{"compound": "AlNi2NaO6", "space_group": "Cmcm", "method": "r²SCAN+U+rVV10", "ΔH_f [eV atom⁻¹]": -1.6}
{"compound": "CuZn10Ga3Al4TaV5N24", "space_group": "P1", "method": "DFT-HSE06", "computed E_gap [eV]": 2.1}
{"compound": "PbHf", "space_group": "P4/nmm", "method": "DFT-PBEsol", "density [g/cm3]": 12.63, "decomposition energy ΔE_d (compound minus competing phases) [meV/atom]": 122, "electronic DOS g(E_F) [per eV per atom]": 0.70}
{"compound": "SnTi3", "space_group": "Fm-3m", "method": "DFT-r2SCAN", "bulk modulus B [GPa]": 116}
{"compound": "NaBa8Sr6GdO32", "space_group": "P1", "method": "DFT-r2SCAN", "remark": "the magnetic order is undecided", "largest atom-resolved magnetic moment [μ_B]": 6.86, "magnetic polarization J [T]": 0.11, "E(lowest non-FM order) − E(FM) [meV per magnetic atom]": 0.0}
{"compound": "K2Pd", "space_group": "Fm-3m", "method": "r²SCAN+rVV10", "ΔH_f [eV atom⁻¹]": 0.1}
{"compound": "CdSb2", "space_group": "I4122", "system": "(110) surface", "method": "r²SCAN+rVV10", "remark": "may be polar", "surface energy [J/m²]": 0.7}
{"compound": "Ag2Al", "space_group": "Cmcm", "system": "(010) surface, slab: large", "method": "DFT-r2SCAN", "r2SCAN E_ad(H2O) [eV]": -0.57, "r2SCAN E_ad(NH3) [eV]": -0.94, "ΔE_ad(H2O) − ΔE_ad(NH3) from DFT with r²SCAN [eV]": 0.37}
{"compound": "Sr2Ba2GeTe2", "space_group": "I-4", "method": "r²SCAN+rVV10", "shear modulus μ [GPa]": 18, "Young's modulus (Y) [GPa]": 45}
{"compound": "HfAlLaBaO6", "space_group": "F-43m", "method": "DFT-r2SCAN", "ΔH_f [eV atom⁻¹]": -3.5}
{"compound": "CrB-type YSi", "system": "(111) face", "method": "DFT-r2SCAN", "adsorption energy of the undissociated NH3 molecule with the r²SCAN meta-GGA [eV]": -0.99}
{"compound": "Zn3Tl2Se4", "space_group": "P-4m2", "method": "r²SCAN+rVV10", "density [g/cm3]": 6.85, "atomisation energy per atom [eV atom⁻¹]": 2.94}
{"compound": "ThCd6Cu12Ge5Te24", "space_group": "C2", "method": "HSEsol", "density [g/cm3]": 6.18, "decomposition energy ΔE_d (compound minus competing phases) [meV/atom]": 46}
{"compound": "ZnRhLi2", "space_group": "F-43m", "method": "DFT-r2SCAN", "shear modulus μ [GPa]": 33, "Young's modulus (Y) [GPa]": 88}
{"compound": "HgAsO3I", "space_group": "P-1", "method": "DFT-HSE06", "computed E_gap [eV]": 2.3}
{"compound": "CoFeAs", "space_group": "F-43m", "system": "(111) face", "method": "DFT-r2SCAN", "surface energy [J/m²]": 1.6}
{"compound": "Al2NiCa", "space_group": "Cmcm", "method": "DFT-r2SCAN", "shear modulus μ [GPa]": 46, "Young's modulus (Y) [GPa]": 112}
{"compound": "NpPaLu2O8", "space_group": "I-4m2", "method": "DFT-HSE06", "mean atomic volume [Å3/atom]": 12}
{"compound": "SnCdLi2S4", "space_group": "P2_1", "method": "r²SCAN+rVV10", "mean atomic volume [Å3/atom]": 23, "measured": "SnCdLi2S4 (Pmn21): volume 22.48 Å³/atom (296 K, diffraction)"}
{"compound": "NiMg3LiO5", "space_group": "Cm", "method": "r²SCAN+U", "bulk modulus B [GPa]": 156}
{"compound": "LuYAl2O6", "space_group": "Pmn21", "method": "DFT-r2SCAN", "remark": "without LO-TO splitting", "highest Γ-point phonon frequency [cm^-1]": 734}
{"compound": "Pd2SbAs2P", "space_group": "P2_1", "method": "DFT-r2SCAN", "ΔH_f [eV atom⁻¹]": -0.3}
{"compound": "ReLa15O16Se4S8", "space_group": "Pmm2", "method": "DFT-r2SCAN", "mean atomic volume [Å3/atom]": 20}
{"compound": "CaYGaGeO6", "space_group": "P21", "system": "(001) surface", "method": "r²SCAN+rVV10", "surface energy [J/m²]": 1.6}